Formula & Symmetry & Case & experiment & Method & Remark & Result \\
\hline
Fe$_2$Hf$_2$In & P4/mbm & - & - & DFT-PBE & - & magnetic moment per atom 0.57 μB/atom \\
ordered AlP$_{0.2}$As$_{0.6}$Sb$_{0.2}$ & Cm & - & - & GFN1-xTB (tight binding) & without LO-TO splitting & highest optical phonon frequency at Γ 407 cm-1 \\
ordered AlSb$_{0.25}$P$_{0.75}$ & P$\bar{4}$3m & +2% [001] uniaxial strain & - & GFN1-xTB (tight binding) & - & E(ε) − E(0) 1.637 meV per atom; axial stress under uniaxial loading (tensile positive) 1.224 GPa \\
MoTe$_4$V & P$\bar{6}$m2 & (0001) biaxial strain, ε = -0.75% & - & DFT-r2SCAN & - & magnetic moment per atom 0.17 μB/atom \\
WGeSi & Cm & +0.8% uniaxial strain along [001] & - & DFT-PBE & - & N(E) within ~0.4 eV of E$_F$ 0.200 states/eV per atom \\
AlCuIr & Pmmm & - & - & PET-OMat-S (machine-learned potential) & - & shear modulus (VRH average) 57.17 GPa; modulus of elasticity (Hill average) 151.8 GPa; Voigt-Reuss-Hill Poisson ratio ν$_{VRH}$ 0.328; polycrystalline longitudinal sound velocity 4.852 km/s; transverse wave speed c$_T$ in a polycrystalline solid 2.457 km/s; θ$_D$ from elastic constants 321.9 K \\
Mn2CoNi & Pmmm & at 8 GPa & - & DFT-PBE & - & longest Ni–neighbour distance in the first coordination sphere 2.488 Å; (V − V$_0$)/V$_0$ -4.245 % \\
BN & Fmm2 & +1% [010] uniaxial strain & BN (hexagonal (layered), P63/mmc): smallest direct gap 6.42 eV (film, 300 K, photocurrent excitation spectroscopy) & vdW-DF-cx & - & calculated minimum direct energy gap 4.380 eV \\
Li4MnCo3O8 & R-3m & -3% biaxial strain in the (0001) plane & - & DFT-PBEsol & doubtful & N(E) within ~0.4 eV of E$_F$ 0.285 states/eV per atom \\
ordered Si$_{0.25}$Ge$_{0.75}$ & P$\bar{4}$m2 & (001) biaxial strain, ε = +3.6% & - & Tersoff (force field) & without LO-TO splitting & highest optical phonon frequency at Γ 416 cm-1 \\
LaO$_8$Ta$_2$Y & C2 & (001) biaxial strain, ε = -0.75% & - & DFT-PBE & - & a 7.111 Å; b 11.24 Å; c 5.143 Å; mass per unit volume 7.522 g/cm3; mean distance to the closest neighbouring atom 1.983 Å; shortest O–neighbor distance in the first coordination shell 1.867 Å \\
ordered SnS$_{0.5}$Se$_{0.5}$ & Pmm2 & -1.5% [001] uniaxial strain & - & DFT-PBE & - & a 4.227 Å; b 5.968 Å; c 4.233 Å; mass per unit volume 5.419 g/cm3; mean distance to the closest neighbouring atom 2.868 Å; shortest Sn–neighbor distance in the first coordination shell 2.790 Å \\
ordered NaBr$_{0.75}$Cl$_{0.25}$ & Pm$\bar{3}$m & at 1 gigapascals & - & DFT-PBEsol & - & direction-averaged hole mass m$_h$ (harmonic mean) 0.970 m_e \\
MgPb & P$\bar{6}$m2 & - & - & revTPSS & - & N(E) within ~0.2 eV of E$_F$ 0.472 states/eV per atom \\
GeSnO4 & P21/c & -0.8% biaxial strain in the (001) plane & - & PET-MAD-S 1.6 (machine-learned potential) & - & lowest zone-center optical phonon frequency (negative if imaginary) 136.7 cm-1 \\
TiWZn$_6$ & P4/mmm & - & - & DFT (LDA) & - & a 3.762 Å; c 7.598 Å; mass per unit volume 9.635 g/cm3; mean distance to the closest neighbouring atom 2.660 Å \\
N$_7$Sc$_4$Y$_3$ & Cm & (001) biaxial strain, ε = -2% & - & SevenNet-l3i5 (machine-learned potential) & - & V/N 12.6 Å^3/atom \\
orthorhombic perovskite GeMgO$_3$ & - & +1.5% [001] uniaxial strain & - & mBJ & - & average electron effective mass 0.46 m_e \\
rock-salt LaS & - & at 3 gigapascals & - & PBEsol+SOC & - & N(E) within ~0.2 eV of E$_F$ 0.563 states/eV per atom; mean Fermi velocity ⟨v$_F$⟩ 7.004 10⁵ m/s \\
hexagonal Ag$_2$O & - & +1% [11$\bar{2}$0] uniaxial strain & unstrained Ag2O (Pn-3m): volume 17.98 Å³/atom (diffraction) & PET-MAD-S 1.6 (machine-learned potential) & - & V/N 14.2 Å^3/atom \\
ordered Ge$_{0.5}$Si$_{0.5}$O$_2$ & Cmmm & +1% [010] uniaxial strain & - & optB88-vdW & without LO-TO splitting & highest optical phonon frequency at Γ 842 cm-1 \\
AlEuGa$_2$Pt & Imm2 & - & - & DFT-r2SCAN & - & magnetic moment per atom 1.38 μB/atom \\
chalcopyrite As$_2$GeZn & - & - & volume 22.40 Å³/atom (diffraction) & PBE+D3(BJ) & - & V/N 23.3 Å^3/atom \\
GaN & - & - & a = 3.189, c = 5.185 Å (wurtzite, 298 K), density 6.15 g/cm³ (wurtzite) & DFT-PBE & - & a 3.218 Å; c 5.243 Å; mass per unit volume 5.912 g/cm3; mean distance to the closest neighbouring atom 1.967 Å; minimum nearest-neighbour distance for Ga 1.967 Å \\